AgCu intermetallic in P6_3/mmc, No. 194 was studied in PBEsol (remark: doubtful: the cell is unstable against strain in DFT), where its elastic modulus C11 equals 94.59 GPa, its elastic modulus C12 equals 134.4 GPa, its elastic modulus C13 equals 80.75 GPa, its elastic modulus C33 equals 158.4 GPa and its elastic modulus C44 equals 38.52 GPa.
Within HSE06, calcium lanthanum sulfide (CaLaS2) in R-3m, No. 166 is found to have a computed VBM–CBM gap of 0.00 eV.
Within RPA@PBEsol, NbFe2 in I4/mmm (remark: doubtful: it includes the strain energy of another functional's geometry) is found to have a formation enthalpy of -0.01 eV per atom. Measurements on NbFe2 (P63/mmc) find a formation enthalpy of -14.7 kcal/mol (298 K).
lanthanum platinum palladium phosphide (La2PtPdP2) in P-6m2, No. 187 ((0001) plane strained biaxially by +2%, remaining dimensions unchanged) was studied in PET-OMat-S (machine-learned potential), where its ΔE vs. the undeformed cell equals 14.27 meV/atom and its average in-plane stress (tensile positive) equals 5.110 GPa.
Within HSE12, RbOsF6 in R-3m is found to have a magnetic moment of 0.38 Bohr magnetons per atom.
Within PBEsol, Cd3PbSe4 in R3m is found to have an effective mass of electrons of 0.20 mₑ.
zirconium platinum germanide (ZrPtGe) in F-43m, No. 216 was studied in GLLB-SC, where its effective mass of electrons equals 0.83 mₑ.
Nb2Mn intermetallic in I4/mmm, No. 139 was studied in PET-OMat-S (machine-learned potential), where its Hill-averaged shear modulus G_H equals 62.17 GPa, its VRH Young's modulus equals 167.6 GPa, its elastic modulus C11 equals 296.5 GPa, its elastic modulus C12 equals 114.2 GPa, its elastic modulus C13 equals 140.8 GPa and its elastic modulus C33 equals 264.3 GPa.
Within HSE06, Th3P4-type hafnium(IV) nitride (remark: doubtful: it includes the strain energy of another functional's geometry) is found to have a formation enthalpy of -1.77 eV per atom.
Within HSE06, Ti2Ta2N3 in I4/mmm is found to have a bulk modulus of 302 GPa.
MgYPt2Al2 intermetallic in P-3m1, No. 164 was studied in MACE-MPA-0 (machine-learned potential) (remark: without LO-TO splitting), where its highest optical phonon frequency at Γ equals 321 cm-1.
Within optB86b-vdW, MgPb2Ge2S5 in R3m, No. 160 (remark: doubtful: it includes the strain energy of another functional's geometry) is found to have a formation enthalpy of -0.72 eV per atom.
Within r2SCAN, VCu3 intermetallic in Fm-3m, No. 225 is found to have a N(E) within ~0.2 eV of E_F of 0.538 states/eV per atom, a mean carrier speed at the Fermi energy of 2.918 10⁵ m/s, a direction-averaged ω_p of 3.344 eV and a mean ρ_0 × λ over crystal directions of 14.45 10⁻¹⁶ Ω m².
ordered HfS0.5SeTe0.5 in Pm, No. 6 was studied in r²SCAN+rVV10 (remark: doubtful: the gap is so narrow that the bands may be crossed or inverted), where its computed VBM–CBM gap equals 0.12 eV.
NbRh5 in Cmmm (+1.2% biaxial strain in the (001) plane) was studied in PET-OMAD-S (machine-learned potential), where its ΔE vs. the undeformed cell equals 5.259 meV/atom and its average in-plane stress (tensile positive) equals 4.888 GPa.
Within r²SCAN-L, BaMgPd2In2 intermetallic in P-3m1, No. 164 is found to have a N(E) within ~0.2 eV of E_F of 0.548 states/eV per atom.
Within ωB97X, cesium lead tribromide in R-3c, No. 167 (-1.5% (0001) biaxial strain) is found to have an average volume per atom of 41.3 A^3/atom. As measured, unstrained CsPbBr3 (Pnma) has a volume of 39.66 Å³/atom (293 K, diffraction).
LuCuSn in P63mc was studied in r2SCAN, where its N(E) within ~0.2 eV of E_F equals 0.129 states/eV per atom, its direction-averaged ω_p equals 2.356 eV, its intraband plasma frequency ω_p (E ∥ ab) equals 2.654 eV, its ħω_p,c equals 1.602 eV, its mean ρ_0 × λ over crystal directions equals 57.47 10⁻¹⁶ Ω m² and its basal-plane resistivity scaling figure of merit (ρ_0λ) equals 46.58 10⁻¹⁶ Ω m².
Within OFR2, calcium cadmium zinc telluride (CaCd2Zn2Te5) in R3m, No. 160 (+1.5% [0001] uniaxial strain) is found to have a computed VBM–CBM gap of 0.85 eV.
Within rev-vdW-DF2, silver gallium silicide (AgGaSi5) in P4/mmm, No. 123 (remark: doubtful: it includes the strain energy of another functional's geometry) is found to have a formation enthalpy of 0.46 eV per atom.
SrCuSeF in P4/nmm, No. 129 (-1% [110] uniaxial strain) was studied in HISS, where its computed VBM–CBM gap equals 2.96 eV. Measurements on SrCuSeF (P4/nmm) find a band gap of 2.8 eV (film, UV-vis-NIR optical transmission).
Within HSE06, SnZn3Se2STe in Cm, No. 8 is found to have a formation enthalpy of -0.60 eV per atom.
nickel diantimonide in Fm-3m, No. 225 was studied in HSE06, where its formation enthalpy equals -0.06 eV per atom. When NiSb2 (ε, Pnnm) is measured, the formation enthalpy is -74.1 kJ/mol.
zinc-blende CdSe in F-43m was studied in r2SCAN, where its frequency of the highest optical mode at Γ in the computed cell equals 162.8 cm-1.
MnP-type tungsten phosphide in Pnma, No. 62 was studied in r2SCAN, where its a-axis lattice constant equals 5.737 Å, its unit-cell parameter b equals 3.267 Å, its c-axis length equals 6.207 Å, its calculated density equals 12.27 g/cm^3, its average nearest-neighbor distance equals 2.461 Å and its d_min(P–first shell) equals 2.461 Å. Experimentally, WP (Pnma) has a = 5.722, b = 3.243, c = 6.211 Å (MnP-type orthorhombic, 300 K, Pnma setting, powder X-ray diffraction, on the paper's own axes) and a density of 12.3 g/cm³ (MnP-type).
ordered MgBiS2Br0.5Cl0.5 in Cm, No. 8 was studied in vdW-DF3-opt1, where its average volume per atom equals 22.8 A^3/atom.
ZrS2 in R-3m (+3% biaxial strain in the (0001) plane) was studied in r²SCAN+D3(BJ), where its ε_zz (z normal to the (0001) plane) equals -1.926 %.
Au3AgZn4 in R-3m was studied in r²SCAN+D3(BJ)-ATM+SOC (remark: doubtful: it includes the strain energy of another functional's geometry), where its formation enthalpy equals -0.19 eV per atom.
ordered PbS0.4Te0.6 in C2/m, No. 12 was studied in r2SCAN (remark: doubtful), where its effective mass of electrons equals 0.16 mₑ.
Within r²SCAN+D3(BJ), silicon phosphide in P-3m1, No. 164 ((0001) plane strained biaxially by +2%, remaining dimensions unchanged) is found to have a ΔE vs. the undeformed cell of 10.84 meV/atom and an average in-plane stress (tensile positive) of 4.133 GPa.
TiNbSb in I4/mmm was studied in HSE06, where its computed VBM–CBM gap equals 0.00 eV.
Within HSE06, CsLiZnS2 in C2/c is found to have a hole conductivity effective mass (directional harmonic mean) of 0.707 mₑ.